Simulation summary

Q: What does DFT-PBEsol give for VPbGe2 (space group P4/mmm, no. 123)?
A: The D_calc is 7.282 g/cm³, the ⟨dNN⟩ is 2.597 Å, the cell parameter a is 4.848 Å, the cell parameter along the c axis is 3.914 Å and the average distance from the V site to its 4 nearest neighbors is 2.424 Å.

Task: estimate the PET-MAD-S 1.6 (machine-learned potential) result for MoWNbSi6 (space group Fmm2, no. 42) (remark: without LO-TO splitting).
Answer: highest Γ-point phonon frequency 411 1/cm

Task: estimate the GFN1-xTB (tight binding) result for NbW2ReS8 (space group Pmm2) (+1.6% uniaxial strain along [001]) (remark: doubtful: it relaxed to a cell whose proportions differ from the given one's by over 8%).
Answer: mh* (harmonic average over directions) 0.637 m_e, elastic strain energy 2.016 meV atom⁻¹ and uniaxial stress σ (positive in tension) 2.404 GPa

Task: estimate the DFT-r2SCAN result for SnO2 (space group P6_222, no. 180).
Answer: average volume per atom 23 Å³ per atom
In the lab, SnO2 (P42/mnm) shows a volume of 11.91 Å³/atom (diffraction).

Q: What does HSE06@PBE give for PbSrAsBr (space group Pmm2, no. 25) (1.5 GPa)?
A: The theoretical smallest valence-to-conduction band gap at the same k-point is 1.653 eV.

Task: estimate the DFT-PBE result for Sr8K2Si3S5 (space group Fmm2, no. 42) (1.5 GPa).
Answer: average volume per atom 29 Å³ per atom

Q: What does PET-OMAD-S+D3(BJ) (machine-learned potential) give for PbSiP2 (space group R3m) (at 4 GPa)?
A: The lowest zone-centre optic mode frequency (negative when imaginary) is 30.57 1/cm.

Task: estimate the DFT-PBE result for HfSnS4 (space group Pmmn).
Answer: theoretical smallest valence-to-conduction band gap at the same k-point 0.775 eV

Q: What does DFT-PBE give for rhombohedral AlF3 ((0001)-plane biaxial strain: +3%)?
A: The average volume per atom is 12 Å³ per atom.
Experimentally, unstrained AlF3 (R-3c) has a volume of 10.92 Å³/atom (diffraction).

Q: What does DFT-PBE give for Si4Ge3C (space group P-43m, no. 215) ((001)-plane biaxial strain: -1.5%) (remark: doubtful: it includes the strain energy of another functional's geometry)?
A: The elastic strain energy is 14.33 meV atom⁻¹.

Q: What does RPBE give for NiCoMo2P2 (space group P-62m, no. 189) (1.5 GPa)?
A: The DOS near EF (about ±0.4 eV) is 0.639 states/eV per atom.

Task: estimate the DFT-PBEsol result for AlYN2 (space group P4/mmm, no. 123).
Answer: mh* (harmonic average over directions) 0.229 m_e

Task: estimate the PET-OMat-S (machine-learned potential) result for Mg4As2Se (space group P4/mmm, no. 123).
Answer: elastic stiffness coefficient c11 96.85 GPa, elastic stiffness coefficient c12 16.74 GPa, elastic stiffness coefficient c13 19.13 GPa, elastic stiffness coefficient c33 123.6 GPa and elastic stiffness coefficient c44 29.14 GPa

Q: What does DFT-PBEsol give for Al4Cu3LiO8 (space group C2, no. 5) ((010)-plane biaxial strain: -1%)?
A: The me* is 0.63 m_e.

Q: What does DFT (LDA) give for Mn2CsP2 (space group I4/mmm, no. 139) (remark: doubtful: the run may have ended in a false, metastable or unconverged electronic or spin state; without LO-TO splitting)?
A: The highest Γ-point phonon frequency is 402 1/cm.

Task: estimate the PET-OMat-S (machine-learned potential) result for ZrHf3N2 (space group Cc, no. 9).
Answer: average volume per atom 16 Å³ per atom